crystal  space group  case  method  remark  result  expt.
Sc₄Y₃N₇  C2/m, no. 12  point defect O_N (next to 3 Sc and 3 Y), with 7.14% oxygen  r2SCAN  -  computed largest spacing between adjacent energy levels near the Fermi level 0.590 eV; computed energy of the lowest unoccupied state relative to the highest occupied state 0.000 eV  -
Zn₃Mg₂O₅  R3m, no. 160  point defect Mgᵢ⁰, 30-atom supercell  HSE06@PBE  -  computed largest spacing between adjacent energy levels near the Fermi level 1.462 eV; computed energy of the lowest unoccupied state relative to the highest occupied state 1.462 eV  Zn0.6Mg0.4O (alloy, wurtzite, P63mc): optical gap = 4.35 eV (film, 298 K, direct-gap plot, excitonic edge, barrier layer, optical transmittance)
LiF  -  point defect H_F, on 1 of 27 sublattice sites  PBEsol  -  computed largest spacing between adjacent energy levels near the Fermi level 7.066 eV; computed energy of the lowest unoccupied state relative to the highest occupied state 7.066 eV  undoped LiF (Fm-3m): band gap = 14.2 eV
Ga₃P₂Sb  I4̄m2, no. 119  -  HSE06@PBE  -  computed largest spacing between adjacent energy levels near the Fermi level 1.153 eV; computed energy of the lowest unoccupied state relative to the highest occupied state 1.153 eV  Ga3P2Sb (alloy, F-43m): band gap = 1.65 eV (film)
perovskite MgKF₃  Pm3̄m, no. 221  -  PBE+D3(BJ)  -  computed largest spacing between adjacent energy levels near the Fermi level 7.345 eV; computed energy of the lowest unoccupied state relative to the highest occupied state 7.345 eV  -
BiSbTe₃  -  2D sheet  HSE06@PBE  -  computed largest spacing between adjacent energy levels near the Fermi level 1.167 eV; computed energy of the lowest unoccupied state relative to the highest occupied state 1.167 eV  -
GeSi5  I-4m2  neutral Si vacancy (site 3 of 3), 30-atom cell  MS2  -  computed largest spacing between adjacent energy levels near the Fermi level 0.367 eV; computed energy of the lowest unoccupied state relative to the highest occupied state 0.000 eV  -
AlInB₄N₆  Cm, no. 8  point defect Si_B (site 2 of 4), on 1 of 12 sublattice sites  PBEsol  -  computed largest spacing between adjacent energy levels near the Fermi level 2.299 eV; computed energy of the lowest unoccupied state relative to the highest occupied state 0.000 eV  -
ZrHf₃O₈  Amm2, no. 38  point defect V_O⁰ (site 2 of 6), 24-atom supercell  PBE0@PBE  -  computed largest spacing between adjacent energy levels near the Fermi level 3.522 eV; computed energy of the lowest unoccupied state relative to the highest occupied state 2.901 eV  -
SnSi₅C₆  P3m1, no. 156  point defect Sn_Si⁰ (site 4 of 5), 48-atom supercell  HSE06@PBE  -  computed largest spacing between adjacent energy levels near the Fermi level 1.761 eV; computed energy of the lowest unoccupied state relative to the highest occupied state 1.761 eV  -
ZrSn3S8  R-3m  -  HSE06@PBE  -  computed largest spacing between adjacent energy levels near the Fermi level 1.500 eV; computed energy of the lowest unoccupied state relative to the highest occupied state 1.500 eV  -
GaIn₃O₆  R3, no. 146  point defect Ga_In⁰ (site 1 of 3), 40-atom supercell  HSE03  -  computed largest spacing between adjacent energy levels near the Fermi level 2.707 eV; computed energy of the lowest unoccupied state relative to the highest occupied state 2.707 eV  -
ZnMgO₂  P3m1, no. 156  -  PBEsol  -  computed largest spacing between adjacent energy levels near the Fermi level 1.462 eV; computed energy of the lowest unoccupied state relative to the highest occupied state 1.462 eV  Mg0.5Zn0.5O (alloy): band gap = 4.5 eV (film)
MgC4H4O4  C2  -  HSE06  -  computed largest spacing between adjacent energy levels near the Fermi level 7.122 eV; computed energy of the lowest unoccupied state relative to the highest occupied state 7.122 eV  -
elpasolite Cs2NaLaCl6  Fm-3m  -  PBE0@PBE  -  computed largest spacing between adjacent energy levels near the Fermi level 7.479 eV; computed energy of the lowest unoccupied state relative to the highest occupied state 7.479 eV  -
perovskite CdCsF₃  -  point defect V_Cd⁰, 40-atom supercell  HSE06+D3(BJ)  doubtful  computed largest spacing between adjacent energy levels near the Fermi level 4.963 eV  -
Cd₆TeS₃Se₂  Cm, no. 8  point defect V_Se⁰ (site 1 of 2), 36-atom supercell  HSE03  -  computed largest spacing between adjacent energy levels near the Fermi level 1.668 eV; computed energy of the lowest unoccupied state relative to the highest occupied state 1.668 eV  -
PbFCl-type BaFBr  -  point defect Te_Br, with 25% tellurium  HSEsol  -  computed largest spacing between adjacent energy levels near the Fermi level 3.693 eV; computed energy of the lowest unoccupied state relative to the highest occupied state 0.000 eV; total magnetization of the cell 1 Bohr magnetons; max. atomic spin moment m_s 0.460 Bohr magnetons  undoped BaFBr (P4/nmm): band gap = 8.3 eV (excitation spectrum threshold)
SiC7  P-42m  neutral C vacancy (site 2 of 3), under -1% of biaxial strain in the (001) plane, 32-atom cell  PBE0@PBE  doubtful  computed largest spacing between adjacent energy levels near the Fermi level 2.316 eV  -
Zn₂MgO₃  P3m1, no. 156  point defect Hᵢ⁰, 36-atom supercell  r2SCAN  -  computed largest spacing between adjacent energy levels near the Fermi level 1.666 eV; computed energy of the lowest unoccupied state relative to the highest occupied state 0.000 eV  Zn2MgO3 (alloy, P63mc): band gap = 3.99 eV (film, optical transmission)
GaAlSb2  R3m  -  PBE  -  computed largest spacing between adjacent energy levels near the Fermi level 0.354 eV; computed energy of the lowest unoccupied state relative to the highest occupied state 0.354 eV  -
In₂GeSiO₇  Cm, no. 8  point defect Hᵢ⁰, 33-atom supercell  PBE  -  computed largest spacing between adjacent energy levels near the Fermi level 2.169 eV; computed energy of the lowest unoccupied state relative to the highest occupied state 0.000 eV  -
HgCd₂Se₃  P3m1, no. 156  point defect V_Cd⁰ (site 2 of 2), 24-atom supercell  HSE06  doubtful: the moment doesn't fit the electron count, so bands are partly filled on this k-mesh  computed largest spacing between adjacent energy levels near the Fermi level 0.858 eV; computed energy of the lowest unoccupied state relative to the highest occupied state 0.000 eV; total magnetization of the cell 0.500 Bohr magnetons; max. atomic spin moment m_s 0.169 Bohr magnetons  -
ZrHf₃S₅Se₃  Cm, no. 8  vanadium incorporated on the Hf sublattice (next to 4 S and 2 Se), on 1 of 6 sublattice sites  PBEsol0  doubtful: the moment doesn't fit the electron count, so bands are partly filled on this k-mesh  computed largest spacing between adjacent energy levels near the Fermi level 0.648 eV; computed energy of the lowest unoccupied state relative to the highest occupied state 0.000 eV; total magnetization of the cell 1.5 Bohr magnetons; max. atomic spin moment m_s 1.576 Bohr magnetons  -
BiScSb₂Te₆  -  point defect V_Te⁰ (site 4 of 6) in a sheet, 20-atom supercell  HSE06  -  computed largest spacing between adjacent energy levels near the Fermi level 0.478 eV; computed energy of the lowest unoccupied state relative to the highest occupied state 0.329 eV  -
WSSe  P6̄m2, no. 187  point defect Bi_W (next to 6 S), on 1 of 8 sublattice sites  rev-vdW-DF2  -  computed largest spacing between adjacent energy levels near the Fermi level 0.487 eV; computed energy of the lowest unoccupied state relative to the highest occupied state 0.000 eV  WSSe (P3m1): optical gap = 1.89 eV (film, 1 layer, 4 K, reflectance contrast and photoluminescence)
NbK₃O₈  I4̄2m, no. 121  point defect V_K⁰ (12-fold site), 24-atom supercell  r2SCAN  -  computed largest spacing between adjacent energy levels near the Fermi level 3.041 eV; computed energy of the lowest unoccupied state relative to the highest occupied state 0.000 eV  -
Bi₂Sb₂Se₃Te₃  -  2D sheet  HSE03  -  computed largest spacing between adjacent energy levels near the Fermi level 1.148 eV; computed energy of the lowest unoccupied state relative to the highest occupied state 1.148 eV  -
polar orthorhombic ZrO₂  -  point defect V_O⁰ (4-fold site), 24-atom supercell  r2SCAN  -  computed largest spacing between adjacent energy levels near the Fermi level 2.495 eV; computed energy of the lowest unoccupied state relative to the highest occupied state 1.367 eV  ZrO2 (phase not stated): band gap = 5.8 eV (gate oxide)
Zr₂GeSiO₈  I4̄, no. 82  point defect Hf_Zr (site 2 of 2), on 1 of 4 sublattice sites  HSE06@PBE  -  computed largest spacing between adjacent energy levels near the Fermi level 6.394 eV; computed energy of the lowest unoccupied state relative to the highest occupied state 6.394 eV  -
LaNaOSe  R3m, no. 160  -  r2SCANh  -  computed largest spacing between adjacent energy levels near the Fermi level 3.164 eV; computed energy of the lowest unoccupied state relative to the highest occupied state 3.164 eV  -
GaSc₃N₄  R3̄m, no. 166  point defect Hg_Ga, on 1 of 4 sublattice sites  r2SCAN  -  computed largest spacing between adjacent energy levels near the Fermi level 0.600 eV; computed energy of the lowest unoccupied state relative to the highest occupied state 0.000 eV  -